Simulation summary

tetragonal NiZn | PBEsol | unit-cell edge length a: 2.669 Å | unit-cell edge length c: 3.228 Å | calculated density: 8.960 g/cc | mean nearest-neighbour distance: 2.483 Å; vs lab value: a = 2.751, c = 3.211 Å (tetragonal)
fcc Ag, under an applied pressure of 5 GPa | PBEsol | unit-cell edge length a: 4.004 Å | calculated density: 11.16 g/cc | mean nearest-neighbour distance: 2.831 Å | minimum first-shell distance around Ag: 2.831 Å | maximum first-shell bond length around silver: 2.831 Å | relative volume variation: -3.690 %; vs lab value: Ag (Fm-3m) at ambient pressure: density 10.5 g/cm³ (pure); Ag (fcc, Fm-3m): a = 4.09 Å (in calcined multiphase oxide composite powder, XRD Rietveld refinement)
AlB2-type ZrB2, under an applied pressure of 7.5 GPa | PBEsol | unit-cell edge length a: 3.128 Å | unit-cell edge length c: 3.471 Å | calculated density: 6.369 g/cc | mean nearest-neighbour distance: 2.039 Å | minimum first-shell distance around B: 1.806 Å | maximum first-shell bond length around boron: 1.806 Å; vs lab value: ZrB2 (AlB2 type, P6/mmm) at ambient pressure: density 6.09 g/cm³ (X-ray density); ZrB2 (P6/mmm) at ambient pressure: a = 3.17, c = 3.532 Å (polycrystal, X-ray diffraction)
antifluorite Na2Se, +0.5% isotropic strain within the (111) plane | PBEsol | unit-cell edge length a: 6.786 Å | calculated density: 2.656 g/cc | mean nearest-neighbour distance: 2.928 Å | minimum first-shell distance around Na: 2.928 Å | maximum first-shell bond length around sodium: 2.942 Å | strain perpendicular to the (111) plane: -0.333 %; vs lab value: unstrained Na2Se (C1, Fm-3m): a = 6.799 Å, density 2.625 g/cm³
fcc La | PBEsol | unit-cell edge length a: 5.107 Å | calculated density: 6.925 g/cc | mean nearest-neighbour distance: 3.612 Å | minimum first-shell distance around La: 3.612 Å | maximum first-shell bond length around lanthanum: 3.612 Å; vs lab value: a = 5.307 Å (β, fcc, 298 K), density 6.15 g/cm³ (fcc, 293 K)
rhombohedral ZnGeN2 (space group R-3m), -2.4% isotropic strain within the (0001) plane | PBEsol | unit-cell edge length a: 2.886 Å | unit-cell edge length c: 15.24 Å | calculated density: 7.528 g/cc | mean nearest-neighbour distance: 2.051 Å | minimum first-shell distance around Zn: 2.193 Å | maximum first-shell bond length around zinc: 2.193 Å
zinc blende BN, -0.5% isotropic strain within the (111) plane | PBEsol | unit-cell edge length a: 3.596 Å | calculated density: 3.545 g/cc | mean nearest-neighbour distance: 1.555 Å | minimum first-shell distance around B: 1.555 Å | maximum first-shell bond length around boron: 1.562 Å | strain perpendicular to the (111) plane: 0.080 %; vs lab value: BN (zinc blende, F-43m): a = 3.615 Å (high-pressure form); unstrained BN (zincblende, F-43m): density 3.45 g/cm³ (298 K)
HAlO2 (space group Pmn21) | PBEsol | unit-cell edge length a: 2.837 Å | unit-cell parameter b: 4.183 Å | unit-cell edge length c: 4.698 Å | calculated density: 3.574 g/cc | mean nearest-neighbour distance: 1.357 Å | minimum first-shell distance around Al: 1.880 Å; vs lab value: a = 2.832, b = 4.224, c = 4.713 Å (diffraction, on the paper's own axes), density 3.533 g/cm³ (δ)